DFT results

- Na<sub>3</sub>WO<sub>4</sub>Cl in P4/nmm, #129, using the r²SCAN-relaxed structure: DD-r2SCANH with spin-orbit coupling calculated band gap 8.51 eV
- tetragonal barium titanate, using the r²SCAN-relaxed structure: DFT-HSE06 calculated least direct gap 3.77 eV; vs observed: smallest direct gap = 3.05 eV (tetragonal, single crystal, 298 K, from k^2 extrapolation, optical absorption edge)
- ilmenite iron(II) titanate: r2SCAN+D4 formation energy -2.60 eV/atom; vs observed: formation enthalpy = -1231.3 kJ/mol (ilmenite, 298 K)
- Ru4PrP12 in Im-3, #204: vdW-DF3-opt2 bulk modulus 168 GPa; vs observed: bulk modulus = 207 GPa (give or take 12, at room temperature, by x-ray diffraction under pressure, on a powder)
- ferberite (iron tungstate) in P2/c, #13, structure from r2SCAN with a Hubbard U correction: PBE0 calculated least direct gap 3.08 eV
- Fe<sub>4</sub>O<sub>5</sub> in Cmcm, #63: DFT (LDA) lattice constant a 2.660 Å, lattice constant b 9.518 Å, lattice constant c 12.367 Å; vs observed: a = 2.892, b = 9.798, c = 12.583 Å (Fe4O5-I, CaFe3O5-type orthorhombic, single crystal, 293 K, single-crystal XRD, on the paper's own axes)
- YBCO (Ba2YCu3O7): DFT-PBE elastic constant C33 133 GPa, elastic constant C44 48.4 GPa, elastic constant C66 81.5 GPa
- tolbachite (copper(II) chloride): r2SCAN+rVV10 volume 21.2 Å³/atom; vs observed: volume = 21.92 Å³/atom (diffraction)
- C15 NbCr<sub>2</sub> in Fd-3m, #227: r2SCAN+D3 spin moment of Nb 0.00 μB, spin moment of Cr 0.00 μB
- CdI2-type magnesium iodide in P-3m1, #164: B3LYP (remark: it relaxed far from the starting structure) volume 59.1 Å³/atom; vs observed: volume = 34.18 Å³/atom (150 K, diffraction)
- YInO3 in P63cm: DFT-PBEsol volume 13.9 Å³/atom; vs observed: volume = 13.86 Å³/atom (diffraction)
- rhombohedral samarium: BLYP (remark: 4f moments left out) spin moment of Sm 0.00 μB; vs observed: ordered moment = 0.1 μB (rhombohedral, for Sm)